Simulation summary

r²SCAN run on Mn5Si [P-62m], (10-10) surface, 3.7 Å film (remark: doubtful: the cell isn't fully relaxed) finished: net magnetic moment = 3.35 μB/atom
PBEsol run on CoRhNi2Cu3 [P21/m] finished: net magnetic moment = 0.47 μB/atom
PBEsol run on Ni₂Co₃Fe [C2/m] finished: net magnetic moment = 1.44 μB/atom
LDA (VWN) run on Rh2CoAl3 [P4/mmm], (110) surface, 8.3 Å film finished: net magnetic moment = 0.00 μB/atom
r²SCAN run on NpLi₂Na₂O₅(0 1 0) surface [Cm], 6.7 Å film finished: net magnetic moment = 0.10 μB/atom
PBEsol run on Au₂MnMg, (110)-oriented slab, about 9 Å thick, with Cd for the outermost Mg finished: net magnetic moment = 1.03 μB/atom
LDA run on UAsS [P4/nmm] finished: net magnetic moment = 0.71 μB/atom; vs measured: saturation moment per atom = 0.39 μB (4.2 K, spontaneous moment from easy-axis magnetisation)
optB88-vdW run on half-Heusler SnIrMn finished: net magnetic moment = 1.15 μB/atom
BEEF-vdW run on Fe₅As(0 1 0) surface [Cmmm], 5.9 Å film finished: net magnetic moment = 1.88 μB/atom
r²SCAN run on Mn2Rh3Si [Cmmm], (010) surface, 12.6 Å film finished: net magnetic moment = 1.53 μB/atom
HISS run on CoBa₂N₂(0 1 0) surface [C2/m], 11.2 Å film finished: net magnetic moment = 0.50 μB/atom
r²SCAN run on Ni₂PdPt, (112̄0)-oriented slab, about 8 Å thick, with Fe for the outermost Pd finished: net magnetic moment = 0.85 μB/atom
HSE06 run on Co4Ni3 [P63/m], (0001) surface, 9.9 Å film finished: net magnetic moment = 1.51 μB/atom
PBEsol run on orthorhombic gadolinium indate(0 0 1) surface, 8.3 Å film finished: net magnetic moment = 1.40 μB/atom
SCAN+rVV10 run on PtCoFe(112̄0) surface [P6̄m2], 10.2 Å film finished: net magnetic moment = 1.79 μB/atom
r²SCAN run on Np₄As₃P [Im3̄m] finished: net magnetic moment = 1.99 μB/atom
HSE06 run on MoSe₂ (molybdenum diselenide) [Pa3̄] finished: net magnetic moment = 0.67 μB/atom
r²SCAN run on V₃Ti₅C₂N₂(0 1 0) surface [Cm], 6.8 Å film finished: net magnetic moment = 0.35 μB/atom
HSE06 run on Pt₂Co(101̄0) surface [P6̄2m], 18.9 Å film finished: net magnetic moment = 1.00 μB/atom
LDA run on SnFe₅(101̄0) surface [P3̄m1], 7.1 Å film finished: net magnetic moment = 2.04 μB/atom
r2SCAN+rVV10 run on CrInS₃ [Cmc2₁] finished: net magnetic moment = 0.60 μB/atom
r²SCAN run on AlTiBr₆ [R3̄] finished: net magnetic moment = 0.12 μB/atom
HSE06 run on Ni₂PtCo₃, (100)-oriented slab, about 11 Å thick (on the ordered crystal's own axes) finished: net magnetic moment = 1.31 μB/atom
r²SCAN run on CrCoNi2S4 [P-42m] (remark: doubtful) finished: net magnetic moment = 0.35 μB/atom